* GaAlO₃ in R3m, temperature: 300, carriers: electrons, doping: 19: r2SCAN deformation potential constant E1 for electrons 8.1 eV, optical dielectric constant (AMSET input) 3.5, zero-frequency dielectric constant ε(0) given to AMSET 12.9, effective phonon energy for polar optical scattering 75 meV, longitudinal (P-wave) modulus fed into AMSET 376 GPa
* Rb₃YF₆ in R3: r2SCAN formation enthalpy -3.55 eV/atom
* BaPb₂Cl₆ in P6̄2m: r²SCAN+rVV10 net magnetization 0.00 μB per atom
* CaMgNiH₄ in P2₁3: HSE06 theoretical band gap 2.87 eV
* CsAuO in I4/mmm: r2SCAN mean atomic volume 27.0 Å³/atom [experiment: volume 26.54 Å³/atom (diffraction)]
* PbS in P6₃/mmc, start: HSE06: G₀W₀@HSE06 smallest direct quasiparticle gap from G0W0 on top of HSE06 0.56 eV, Eg^dir − Eg (HSE06+G0W0) 0.00 eV [experiment: PbS (rocksalt, Fm-3m): smallest direct gap 0.41 eV (300 K)]
* demicheleite-(Br) (BiSBr) in Pnma: r²SCAN+rVV10 hole effective mass in the heaviest direction 2.38 m0, splitting between the top two valence bands at the VBM 0.33 eV, minimum energy separation to the next conduction band for states near the CBM 0.00 eV, smallest separation ΔE_min to the next band for near-edge hole states 0.00 eV, heavier-carrier mean m* 1.54 m0, average effective mass m* of the heavier charge carrier relative to that of the lighter one 3.07
* CdSnP2 in Pna21: r2SCAN conduction-band density of states effective mass 0.08 m0, minimum directional electron effective mass 0.08 m0, effective electron mass mn* in the direction of largest mass 0.10 m0, energy separation to the next conduction band at the CBM 0.48 eV, valence-band DOS effective mass 0.69 m0, hole effective mass in the lightest direction 0.31 m0 [experiment: CdSnP2 (I-42d): electron mass 0.035 m_e (density-of-states)]
* BaAg4Te3 in P4/mmm: r²SCAN+rVV10 mean atomic volume 27.1 Å³/atom
* K₃ScCl₆ in P2₁/c: r2SCAN optical permittivity ε_opt 2.70
* hexagonal VB₂: phonons alone in r²SCAN, at 300 K electronic mean free path ℓ at room temperature calculated with r²SCAN 9.6 nm
* ZrCl₄ in C2/m: derived from perturbation theory for the dielectric response (r²SCAN) refractive index for light polarised along the slowest principal axis 2.02, maximum principal value of the zirconium Born effective charge tensor 5.36 e